According to r²SCAN, Ti3MoN2 (Imm2) (-3% biaxial strain in the (100) plane) has a unit cell dimension a of 4.305 Å, a b-axis lattice constant of 4.051 Å, a c-axis length of 8.338 Å, a density ρ of 6.112 g cm⁻³, a mean nearest-neighbour distance of 2.021 Å and a minimum distance from Ti to its nearest neighbors of 1.975 Å.
According to rev-vdW-DF2, TaNbTe<sub>4</sub> (P-6m2, no. 187) (+2% (0001) biaxial strain) has a unit cell dimension a of 3.736 Å, a c-axis length of 13.75 Å, a density ρ of 7.833 g cm⁻³, a mean nearest-neighbour distance of 2.818 Å, a minimum distance from Ta to its nearest neighbors of 2.817 Å and a distance from Ta to its farthest first-shell neighbor of 2.817 Å.
According to PBE, magnesite (MgCO3) (R-3c) (+3% biaxial strain in the (11-20) plane) has a unit cell dimension a of 4.774 Å, a c-axis length of 15.63 Å, a density ρ of 2.786 g cm⁻³, a mean nearest-neighbour distance of 1.465 Å, a minimum distance from Mg to its nearest neighbors of 2.124 Å and a distance from Mg to its farthest first-shell neighbor of 2.207 Å. As measured, unstrained MgCO3 (magnesite, R-3c) has a = 4.633, c = 15.016 Å and a density of 3.04 g/cm³.
According to PBE+D3(BJ), LiMo<sub>3</sub>S<sub>6</sub> (P-3m1, no. 164) (3 GPa) has a unit cell dimension a of 3.178 Å, a c-axis length of 17.39 Å, a density ρ of 5.319 g cm⁻³, a mean nearest-neighbour distance of 2.407 Å, a minimum distance from Mo to its nearest neighbors of 2.399 Å and a distance from Mo to its farthest first-shell neighbor of 2.442 Å.
According to PBEsol, Ag<sub>3</sub>Sb (Pm-3m, no. 221) (5 GPa) has a unit cell dimension a of 4.144 Å, a density ρ of 10.40 g cm⁻³, a mean nearest-neighbour distance of 2.930 Å, a minimum distance from Sb to its nearest neighbors of 2.930 Å, a distance from Sb to its farthest first-shell neighbor of 2.930 Å and a change in cell volume of -4.282 %. Measurements on Ag3Sb (dyscrasite, Pmm2) at ambient pressure find a density of 9.71 g/cm³ (measured specific gravity).
According to PBE, In<sub>4</sub>P<sub>2</sub>AsSb (R3m, no. 160) (+0.8% (0001) biaxial strain) has a unit cell dimension a of 4.405 Å, a c-axis length of 42.81 Å, a density ρ of 4.972 g cm⁻³, a mean nearest-neighbour distance of 2.641 Å, a minimum distance from Sb to its nearest neighbors of 2.784 Å and a distance from Sb to its farthest first-shell neighbor of 2.866 Å.
According to PBE, CsCl-type LaZn (Pm-3m, no. 221) has a unit cell dimension a of 3.762 Å, a density ρ of 6.373 g cm⁻³, a mean nearest-neighbour distance of 3.258 Å, a minimum distance from Zn to its nearest neighbors of 3.258 Å and a distance from Zn to its farthest first-shell neighbor of 3.258 Å. In the lab, it shows a = 3.76 Å (B2).
According to PBEsol, Sc<sub>3</sub>InN<sub>4</sub> (R-3m, no. 166) has a unit cell dimension a of 3.203 Å, a c-axis length of 31.05 Å, a density ρ of 5.520 g cm⁻³ and a mean nearest-neighbour distance of 2.243 Å.
According to rev-vdW-DF2, TaMoS<sub>3</sub>Se (P3m1, no. 156) (under uniaxial strain of +2% in the [1-100] direction) has a unit cell dimension a of 3.321 Å, a c-axis length of 12.41 Å, a density ρ of 6.413 g cm⁻³, a mean nearest-neighbour distance of 2.465 Å, a minimum distance from Ta to its nearest neighbors of 2.451 Å and a distance from Ta to its farthest first-shell neighbor of 2.601 Å.
At the PBEsol level, In<sub>2</sub>Ga<sub>2</sub>P<sub>3</sub>Sb (Amm2, no. 38) (ordered Amm2 structure) shows a unit cell dimension a of 4.082 Å, a b-axis lattice constant of 8.258 Å, a c-axis length of 11.73 Å, a density ρ of 4.903 g cm⁻³ and a mean nearest-neighbour distance of 2.463 Å.
According to PBEsol, FeCoNi<sub>2</sub> (R-3m, no. 166) has a unit cell dimension a of 2.457 Å, a c-axis length of 24.27 Å, a density ρ of 9.111 g cm⁻³, a mean nearest-neighbour distance of 2.457 Å, a minimum distance from Ni to its nearest neighbors of 2.457 Å and a distance from Ni to its farthest first-shell neighbor of 2.483 Å.
According to PBEsol, Cd<sub>3</sub>S<sub>2</sub>Se (P-3m1, no. 164) has a unit cell dimension a of 3.875 Å, a c-axis length of 9.514 Å, a density ρ of 6.448 g cm⁻³, a mean nearest-neighbour distance of 2.730 Å, a minimum distance from Se to its nearest neighbors of 2.793 Å and a distance from Se to its farthest first-shell neighbor of 2.793 Å.
According to PBE, MnIrGe (Pnma) has a unit cell dimension a of 6.090 Å, a b-axis lattice constant of 3.968 Å and a c-axis length of 7.486 Å.
At the PBEsol level, Ta<sub>5</sub>TiC<sub>3</sub>Si<sub>3</sub> (Cm, no. 8) (-2.25% (001) biaxial strain) shows a unit cell dimension a of 18.92 Å, a b-axis lattice constant of 3.058 Å, a c-axis length of 5.664 Å, a density ρ of 11.13 g cm⁻³, a mean nearest-neighbour distance of 2.222 Å and a minimum distance from C to its nearest neighbors of 2.063 Å.
According to PBEsol, PbAl<sub>2</sub>HfO<sub>6</sub> (P4/mmm, no. 123) (4 GPa) has a unit cell dimension a of 3.664 Å, a c-axis length of 7.392 Å, a density ρ of 8.961 g cm⁻³, a mean nearest-neighbour distance of 1.971 Å, a minimum distance from Hf to its nearest neighbors of 2.418 Å and a distance from Hf to its farthest first-shell neighbor of 2.591 Å.
According to r²SCAN, B13P2 (R-3m) (at 8 GPa) has a unit cell dimension a of 6.001 Å, a c-axis length of 12.41 Å, a density ρ of 2.606 g cm⁻³, a mean nearest-neighbour distance of 1.741 Å and an average distance from the P site to its 4 nearest neighbors of 1.842 Å. As measured, B13P2 (B4C type, rhombohedral, R-3m) at ambient pressure has a = 5.984, c = 11.85 Å (hexagonal axes). As measured, B13P2 (R-3m) at ambient pressure has a density of 2.75 g/cm³ (X-ray).
According to PBEsol, lonsdaleite germanium (under uniaxial strain of -0.5% in the [11-20] direction) has a unit cell dimension a of 4.005 Å, a c-axis length of 6.611 Å, a density ρ of 5.269 g cm⁻³, a mean nearest-neighbour distance of 2.453 Å, a minimum distance from Ge to its nearest neighbors of 2.453 Å and a distance from Ge to its farthest first-shell neighbor of 2.472 Å. Experimentally, Ge (P63/mmc) has a = 3.986, c = 6.577 Å (nanostructure, synchrotron X-ray diffraction). Experimentally, unstrained Ge (α, Fd-3m) has a density of 5.32 g/cm³.
At the PBEsol level, Co<sub>2</sub>NiAg (P3m1, no. 156) (under uniaxial strain of -1% in the [0001] direction) shows a unit cell dimension a of 2.581 Å, a c-axis length of 16.67 Å, a density ρ of 9.822 g cm⁻³, a mean nearest-neighbour distance of 2.464 Å, a minimum distance from Ag to its nearest neighbors of 2.581 Å and a distance from Ag to its farthest first-shell neighbor of 2.724 Å.
At the r²SCAN level, In<sub>3</sub>Ga<sub>2</sub>P<sub>2</sub>As<sub>3</sub> (R3m, no. 160) (1 GPa) shows a unit cell dimension a of 4.112 Å, a c-axis length of 50.64 Å, a density ρ of 5.176 g cm⁻³, a mean nearest-neighbour distance of 2.474 Å, a minimum distance from As to its nearest neighbors of 2.497 Å and a distance from As to its farthest first-shell neighbor of 2.625 Å.
At the PBEsol level, CdZn<sub>2</sub>S<sub>3</sub> (P3m1, no. 156) (+0.8% (0001) biaxial strain) shows a unit cell dimension a of 3.915 Å, a c-axis length of 19.18 Å, a density ρ of 4.427 g cm⁻³, a mean nearest-neighbour distance of 2.354 Å, a minimum distance from S to its nearest neighbors of 2.311 Å and a distance from S to its farthest first-shell neighbor of 2.513 Å.
At the PBE+D3(BJ) level, CdZnNCl (P3m1, no. 156) shows a unit cell dimension a of 3.741 Å, a c-axis length of 6.579 Å, a density ρ of 4.731 g cm⁻³ and a mean nearest-neighbour distance of 2.117 Å.
At the PBE+D3(BJ) level, VSn2S6 (P-3m1) shows a unit cell dimension a of 3.548 Å, a c-axis length of 16.96 Å, a density ρ of 4.317 g cm⁻³ and a mean nearest-neighbour distance of 2.509 Å.
According to PBE, cubic MgPb<sub>2</sub>TeO<sub>6</sub> has a unit cell dimension a of 8.073 Å, a density ρ of 8.361 g cm⁻³ and a mean nearest-neighbour distance of 2.142 Å. Experimentally, MgPb2TeO6 (Fm-3m) has a = 7.99 Å (cubic).
At the PBE level, TiSiC<sub>2</sub> (Pm, no. 6) shows a unit cell dimension a of 5.678 Å, a b-axis lattice constant of 3.212 Å, a c-axis length of 12.97 Å, a density ρ of 3.510 g cm⁻³, a mean nearest-neighbour distance of 1.935 Å and an angle between the a and c axes of the conventional cell of 90.41 degrees.
According to PBE+D3(BJ), FeB<sub>3</sub>N<sub>4</sub> (P-6m2, no. 187) has a unit cell dimension a of 2.690 Å, a c-axis length of 12.97 Å, a density ρ of 2.949 g cm⁻³, a mean nearest-neighbour distance of 1.553 Å, a minimum distance from Fe to its nearest neighbors of 1.553 Å and a distance from Fe to its farthest first-shell neighbor of 1.553 Å.
At the PBE level, Zr2Ag (I4/mmm) shows a unit cell dimension a of 3.263 Å, a c-axis length of 12.11 Å, a density ρ of 7.477 g cm⁻³, a mean nearest-neighbour distance of 3.040 Å, a minimum distance from Ag to its nearest neighbors of 3.040 Å and a distance from Ag to its farthest first-shell neighbor of 3.263 Å. In the lab, it shows a = 3.253 Å (C11b).
According to PBEsol, FeMn (Pm-3m, no. 221) (10 GPa) has a unit cell dimension a of 2.740 Å, a density ρ of 8.944 g cm⁻³, a mean nearest-neighbour distance of 2.373 Å and an average distance from the Fe site to its 8 nearest neighbors of 2.373 Å.
According to PBEsol, In<sub>2</sub>AlGaO<sub>6</sub> (Cm, no. 8) (+1.5% (001) biaxial strain) has a unit cell dimension a of 13.12 Å, a b-axis lattice constant of 3.250 Å, a c-axis length of 5.920 Å, a density ρ of 5.674 g cm⁻³, a mean nearest-neighbour distance of 1.879 Å and a minimum distance from O to its nearest neighbors of 1.767 Å.
At the PBEsol level, CsRbAg<sub>4</sub>I<sub>6</sub> (Amm2, no. 38) shows a unit cell dimension a of 5.799 Å, a b-axis lattice constant of 11.20 Å, a c-axis length of 13.99 Å, a density ρ of 5.156 g cm⁻³, a mean nearest-neighbour distance of 2.971 Å and a minimum distance from I to its nearest neighbors of 2.773 Å.
According to PBEsol, low quartz (silica) (-1% (0001) biaxial strain) has a unit cell dimension a of 4.909 Å, a c-axis length of 5.464 Å, a density ρ of 2.625 g cm⁻³, a mean nearest-neighbour distance of 1.620 Å, a minimum distance from O to its nearest neighbors of 1.620 Å and a distance from O to its farthest first-shell neighbor of 1.625 Å. In experiments on unstrained SiO2 (P3221), a = 4.916, c = 5.408 Å (single crystal, 295 K, single-crystal X-ray diffraction). In experiments on unstrained SiO2 (β-quartz (low-temperature form, trigonal), P3121), the density is 2.65 g/cm³ (293 K).
According to PBE, Tm2Co2Tl (Pmc21) has a unit cell dimension a of 3.812 Å, a b-axis lattice constant of 7.185 Å and a c-axis length of 7.141 Å.
According to PBE, TiAs (P63/mmc) (+1% biaxial strain in the (0001) plane) has a unit cell dimension a of 3.687 Å, a c-axis length of 11.99 Å, a density ρ of 5.778 g cm⁻³, a mean nearest-neighbour distance of 2.577 Å, a minimum distance from As to its nearest neighbors of 2.550 Å and a distance from As to its farthest first-shell neighbor of 2.659 Å. In the lab, unstrained TiAs (α, TiAs type, P63/mmc) shows a = 3.642, c = 12.064 Å (298 K).